v2-sregTM run on strontium cadmium copper oxide (SrCdCu4O6) (space group Pmm2) finished: DOS within ~0.4 eV of EF = 0.295 states/eV per atom
M06-2X run on barium palladium hydride (BaPdH2) (space group R-3m) finished: calculated band-gap energy = 3.44 eV
r2SCAN+SOC run on CaCdCu4O6 (space group Pmm2) finished: DOS within ~0.4 eV of EF = 0.283 states/eV per atom
PBEsol run on SiO2 (space group Pna2_1) (remark: without LO-TO splitting) finished: highest Γ-point phonon frequency = 1175 cm^-1 [observed: SiO2 (P42/mnm): highest zone-centre phonon = 966.2 cm⁻¹ (Raman)]
PBEsol run on ZnCd3Al4As4O4 (space group P1) finished: electron effective mass m* = 0.10 mₑ
rVV10 run on zirconium titanium sulfide (ZrTiS4) (space group P2/m) finished: lowest optical phonon frequency at Γ (imaginary shown as negative) = -77.29 cm^-1
r²SCAN run on lanthanum nickel oxide (LaNiO3) (space group Imma), sheared by +2.25% between the [010] and [001] axes finished: calculated band-gap energy = 0.00 eV [observed: unstrained LaNiO3 (phase not stated): band gap = 0 eV (metallic, no gap)]
rVV10 run on zirconium tin platinum selenide (Zr2SnPtSe8) (space group P3m1), +2% isotropic strain within the (0001) plane finished: DOS within ~0.4 eV of EF = 0.209 states/eV per atom, elastic strain energy = 7.584 meV per atom, mean in-plane stress σ∥ (positive = tensile) = 2.333 GPa
r²SCAN run on Y2ZrRh3 (space group P-3m1) finished: DOS within ~0.2 eV of EF = 0.594 states/eV per atom, Drude plasma energy ħω_p averaged over directions = 4.595 eV, in-plane Drude plasma frequency = 4.684 eV, Drude plasma energy ħω_p along the c axis = 4.410 eV, bulk resistivity × MFP, directional mean = 13.71 10⁻¹⁶ Ω m², basal-plane ρλ = 13.24 10⁻¹⁶ Ω m²
PET-OMat-S (machine-learned potential) run on Ba2GaSi5In2 (space group Amm2) finished: Voigt–Reuss–Hill shear modulus = 20.78 GPa, VRH-averaged elastic modulus E = 54.98 GPa, highest Γ-point phonon frequency of the simulation cell = 262.9 cm^-1, mixing enthalpy with respect to I4mm BaGa3In and I4mm BaSi3In = 14.73 meV per atom, Poisson's ratio (Voigt–Reuss–Hill average) = 0.323, longitudinal sound speed in the polycrystalline material = 4.014 km s⁻¹
HSE06 run on Cd2Al intermetallic (space group Cmmm) finished: lowest optical phonon frequency at Γ (imaginary shown as negative) = 48.34 cm^-1
HSE06 run on Ba2C2Te (space group C2/m) finished: calculated band-gap energy = 2.33 eV
HISS run on MnSn (space group P213), on the lattice of MnGe finished: calculated band-gap energy = 0.00 eV
PBEsol run on bismuth telluride (Bi2Te3) (space group R-3c) (remark: without LO-TO splitting) finished: highest Γ-point phonon frequency = 125 cm^-1 [observed: Bi2Te3 (R-3m): highest zone-centre phonon = 132.1 cm⁻¹ (Raman)]
PBEsol run on NbV2Al3 intermetallic (space group C2/m) finished: formation enthalpy = -0.24 eV per atom
PBEsol run on LaBrClI (space group Pm), sheared by +2.25% between the [100] and [010] axes finished: elastic strain energy = 1.066 meV per atom, shear stress component = 0.494 GPa